compound  space group  system  functional  remark  result  measured
1T-SnS$_{2}$  -  atomically thin sheet, 1 ML  PBE+D3(BJ)  -  ionization energy 6.7 eV  SnS2 (P-3m1): ionisation energy 6.44 eV (single crystal, 300 K, slight surface contamination, possible band bending, XPS)
K$_{4}$NaCl$_{5}$  Immm, orthorhombic  -  HSE06@PBE  -  computed direct gap E$_{g}$,dir 6.415 eV  -
Rh  -  (110) slab, slab thickness = 4.0 Å  LDA  -  near-Fermi-level density of states (DOS, window half-width ≈ 0.2 eV) 2.124 states/eV per atom  -
TiVC2  P4/mmm  -  r2SCAN  -  enthalpy of formation -0.8 eV per atom  -
Ge$_{2}$NPO  Cc, monoclinic  (010) slab, slab thickness = 12.4 Å  MACE-MPA-0 (machine-learned potential)  -  surface energy σ 0.7 J/m2  -
sylvanite AuAgTe$_{4}$  -  Sb dopant on an Ag site, on 1 of 4 sublattice sites  PBEsol  -  a-axis lattice constant 8.920 angstrom; unit cell dimension b 4.172 angstrom; lattice constant c 10.33 angstrom; mean dopant–neighbour distance over the 6 closest atoms 2.991 angstrom; relative variation of the volume per atom -2.888 %  -
B2 MgRh  -  (110) slab, slab thickness = 4.4 Å  rVV10  -  near-Fermi-level density of states (DOS, window half-width ≈ 0.2 eV) 1.576 states/eV per atom  -
Pd2GeSi  Pmn21  (100) surface, 7.0 Å film  r2SCAN  -  near-Fermi-level density of states (DOS, window half-width ≈ 0.2 eV) 0.340 states/eV per atom  -
Zn$_{2}$PI  R3m, rhombohedral  (11-20) slab, slab thickness = 4.0 Å  PBEsol  -  ionization energy 5.9 eV  -
TiSiC$_{2}$  R3m, rhombohedral  N dopant on a C site (next to 1 Si and 3 Ti), on 1 of 14 sublattice sites  PET-OMat-S (machine-learned potential)  -  ΔE$_{sub}$ -3.0 eV  -
Ga3AlN4  Pm  -  HSE06@PBE  -  computed band-gap energy 3.7 eV  Al0.25Ga0.75N (alloy): optical gap 4.2 eV (film, nanostructure, 10 K, approximate absorption edge, waveguide layer in GaN quantum dot heterostructure, photoluminescence excitation)
ScInN2  P4/mmm  (110) surface, 11.4 Å film  PBE  -  electron affinity 3.7 eV  -
α-quartz GeO$_{2}$  -  (0001) slab, slab thickness = 5.7 Å  rigid-ion Morse (force field)  -  surface energy σ 2.3 J/m2  -
In$_{5}$AlAs$_{6}$  P1, triclinic  Pb dopant on an In site (site 2 of 5), on 1 of 20 sublattice sites  PBEsol  -  computed energy separation between the highest filled and lowest empty states 0.000 eV  -
MnFe3  P-6m2  (11-20) surface, 3.7 Å film  MEAM (force field)  -  surface energy σ 2.2 J/m2  -
moncheite (PtTe$_{2}$)  -  (10-10) slab, slab thickness = 10.5 Å  PBE  -  near-Fermi-level density of states (DOS, window half-width ≈ 0.2 eV) 0.340 states/eV per atom  -
GaAs  -  (110) slab, slab thickness = 4.1 Å  PET-MAD-S 1.6 (machine-learned potential)  -  surface energy σ 0.5 J/m2  surface energy 0.87 J/m² ((110) face, fracture energy, fracture experiments)
In$_{2}$GaP$_{3}$  I-4m2, tetragonal  S dopant on a P site (next to 4 In), on 1 of 15 sublattice sites  PBEsol  -  ΔE$_{sub}$ 0.1 eV  -
ilmenite-type MgSnO$_{3}$  R-3, rhombohedral  (0001) slab, slab thickness = 14.1 Å  PBEsol  -  surface energy σ 1.0 J/m2  -
InGaS$_{3}$  R3c, rhombohedral  (11-20) slab, slab thickness = 12.7 Å  optB88-vdW  -  electron affinity 5.4 eV  -
GaBAl6N8  Pm  -  PBEsol  -  enthalpy of formation -1.3 eV per atom  -
Ga$_{3}$Al$_{2}$NP$_{4}$  R3m, rhombohedral  -  PBEsol  without LO-TO splitting  ω$_{max}$(Γ) 682 cm-1  -
SrSi$_{6}$N$_{8}$  Imm2, orthorhombic  Ge dopant on a N site (site 3 of 3), on 1 of 16 sublattice sites  PBEsol  -  computed widest DOS gap near the Fermi level E$_{F}$ 1.287 eV; computed energy separation between the highest filled and lowest empty states 0.000 eV  undoped SrSi6N8 (Imm2): band gap 3.6 eV (powder, diffuse reflectance edge)
Al$_{2}$AsSb  R3m, rhombohedral  Sn dopant on an Al site (next to 3 As and 1 Sb), on 1 of 14 sublattice sites  mBJ  doubtful  net magnetic moment of the simulation cell (spin only) 0.250 μB; largest local magnetic moment (spin contribution) 0.030 μB  -